Simulation summary

formula; symmetry; case; theory; remark; result; experiment
Zr-Mn-Al-Sn compound ZrMn6AlSn5; P-6m2, No. 187; -; SevenNet-0 (machine-learned potential); -; K_0 92 GPa; -
La-Ga compound La5Ga2; Ibam, No. 72; -; MACE-MPA-0 (machine-learned potential); -; volume per atom 30.3 Å3/atom; -
barium silver oxide (Ba2AgO3); Immm, No. 71; -; DFT-HSE06; -; K_0 84 GPa; -
Zr-Ti compound ZrTi4; C2/m, No. 12; Ti-site W, 1 in every 24 substituted; TM; doubtful: it includes the strain energy of another functional's geometry; substitution energy 0.58 eV; -
beryllium mercury sulfide (Be3HgS4); P-43m, No. 215; -; DFT-HSE06; -; "direction-averaged hole mass m_h (harmonic mean) 0.515 m_0; VRH shear modulus G 43.04 GPa; E_Hill 110.8 GPa; elastic constant C11 130.9 GPa; elastic constant C12 64.66 GPa; elastic constant C44 51.29 GPa"; -
ZrAuAl2; -; (001) film, about 13 Å thick (on the ordered crystal's own axes), with Ga for the outermost Al; DFT-PBEsol; -; "avg. NN distance r_NN 2.638 angstrom; out-of-plane distance between the outermost atoms 12.49 angstrom; first-neighbor distance from a substitutional site to the film's host atoms 2.574 angstrom"; -
calcium titanium fluoride (CaTiF6); C2/m, No. 12; -; DFT-r2SCAN; -; volume per atom 17.5 Å3/atom; CaTiF6 (R-3m): volume 16.99 Å³/atom (diffraction)
Zn3Hg2S3Se2; R3m, No. 160; -; GW (G₀W₀@r2SCAN); -; "theoretical widest gap in the density of states around E_F 0.604 eV; theoretical energy separation between the highest filled and lowest empty states 0.604 eV"; -
magnesium titanium carbide (MgTi2C); R3m, No. 160; -; PBEsol+DMFT; -; theoretical bandgap energy 0.00 eV; -
Fe-Co-Ni compound FeCo6Ni5; Immm, No. 71; -; DFT-PBEsol; -; net magnetization 1.30 μB per atom; -
zirconium titanium carbide (Zr2Ti3C5); R-3m, No. 166; neutral Zr vacancy, 40 atoms per supercell, pure elements as reference; SevenNet-0 (machine-learned potential); -; defect formation energy 6.83 eV; -
Al2B3As3Sb2(010) surface; Imm2, No. 44; 5.6 Å thick film; DFT-HSE06; doubtful: it includes the strain energy of another functional's geometry; surface energy σ 0.90 J/m^2; -
TiSiNbGe3(100) surface; C2, No. 5; 6.4 Å thick film; DFT-HSE06; doubtful: it includes the strain energy of another functional's geometry; surface energy σ 1.77 J/m^2; -
YCuMoWO8; P1; -; DFT-PBEsol; -; enthalpy of formation -2.24 eV per atom; -
Zr5AgIn4; P4/mmm; Hg substituting for In (site 1 of 2), 1 in 16; DFT-r2SCAN; -; substitution energy 0.34 eV; -
thallium copper sulfide (TlCuS); P4/nmm, No. 129; S-site Cl, 1 in every 8 substituted; DFT (LDA); doubtful: it includes the strain energy of another functional's geometry; substitution energy -0.21 eV; -